Calculated properties

[r²SCAN] vacancy-ordered double perovskite cesium hexachlorozirconate: volume = 32.2 Å³ per atom [experiment: volume = 31.31 Å³/atom (diffraction)]